Calculated properties

PBEsol+SOC run on VHfS4 (I-4), spins alternating (110) planes finished: net magnetic moment = 0.00 μB per atom
DFT (r2SCAN) run on triclinic NaAgTa2N4 (P1), under 8 GPa pressure finished: volume = 14.1 Å³ per atom
hybrid DFT (HSE06) run on tetragonal Ta2MoSi2 (P4/mbm) (remark: without LO-TO splitting) finished: highest zone-center phonon frequency = 478 cm⁻¹
MS2 run on GaB4As3PSb (P1) finished: computed band gap = 1.24 eV
rev-vdW-DF2 run on rhombohedral YbFe2O4 (R-3m) finished: volume = 12.0 Å³ per atom [expt.: volume = 12.33 Å³/atom (diffraction)]
PET-OMat-S (machine-learned potential) run on rhombohedral CdSiO3 (R-3) finished: volume = 10.8 Å³ per atom [expt.: CdSiO3 (P21/c): volume = 12.62 Å³/atom (293 K, diffraction)]
PET-OMat-S (machine-learned potential) run on orthorhombic WMoIrCu (Pmm2), under 10 GPa pressure finished: volume = 14.0 Å³ per atom
PBEsol+DMFT run on monoclinic MgBeMn2Te4 (Cm), +4.5% [010] uniaxial strain finished: largest lasting moment of a d shell in the paramagnet = 4.759 μB, largest instantaneous moment of a d shell = 4.784 μB
rev-vdW-DF2 run on tetragonal CaIr2In7 (I4/mmm) (remark: doubtful: it includes the strain energy of another functional's geometry) finished: formation energy = -0.19 eV per atom
DFT (r2SCAN) run on tetragonal TiW7 (P4/mmm) finished: density = 17.44 g/cm³, mean distance to the nearest neighbour = 2.742 Å, lattice constant a = 4.480 Å, lattice constant c = 6.333 Å, mean distance from the Ti site to its 8 nearest neighbours = 2.746 Å
DFT (PBEsol) run on hexagonal Hf3CdC2 (P6_3/mmc) finished: density of states within about 0.4 eV of the Fermi level = 0.391 states/eV per atom
BEEF-vdW run on trigonal AuCuIn2Bi4 (P3m1) (remark: doubtful) finished: density of states within about 0.2 eV of the Fermi level = 0.537 states/eV per atom
PET-MAD-S 1.6 (machine-learned potential) run on trigonal SnZn7S7Se (P3m1) finished: formation energy = -0.89 eV per atom
DFT (PBEsol) run on tetragonal BiO2 (I4_1/amd) finished: bulk modulus = 113 GPa
r2SCAN0 run on tetragonal Cs2MnF4 (I4/mmm) finished: computed band gap = 5.80 eV
LAK run on Ag2CO3 (P21/m), +1.5% uniaxial strain along [100] (remark: doubtful) finished: hole mass (harmonic mean over directions) = 1.280 m_e
DFT (PBEsol) run on trigonal ZnO (P3m1), +1.2% (0001) biaxial strain finished: computed smallest direct gap = 0.644 eV [expt.: unstrained ZnO (P63mc): band gap = 3.2 eV (300 K)]
DFT (PBEsol) run on Nb5MnAu4 (P4/mmm) finished: lowest optical phonon at the zone centre (negative if imaginary) = 34.70 cm⁻¹
DFT (LDA) run on rhombohedral PbZnTe2 (R-3m), under 1.5 GPa pressure finished: density of states within about 0.2 eV of the Fermi level = 0.257 states/eV per atom, mean Fermi velocity = 6.863 10⁵ m/s
DFT (r2SCAN) run on hexagonal VCu3 (P6_3/mmc) (remark: not the ground state) finished: formation energy = 0.16 eV per atom
DFT (PBEsol) run on cubic Sc3Ga (Pm-3m) finished: bulk modulus = 69 GPa
DFT (r2SCAN) run on hexagonal Hf3TiP4 (P-6m2) finished: density of states within about 0.4 eV of the Fermi level = 0.309 states/eV per atom
TM run on hexagonal Zr3PtPdNiGa3 (P-62m) (remark: doubtful: it includes the strain energy of another functional's geometry) finished: formation energy = -0.83 eV per atom
DFT (r2SCAN) run on hexagonal UCoGa (P-62m), +1.6% (0001) biaxial strain (remark: doubtful) finished: net magnetic moment = 0.52 μB per atom [expt.: unstrained UCoGa (P-62m): saturation moment per atom = 0.2167 μB (spontaneous magnetization)]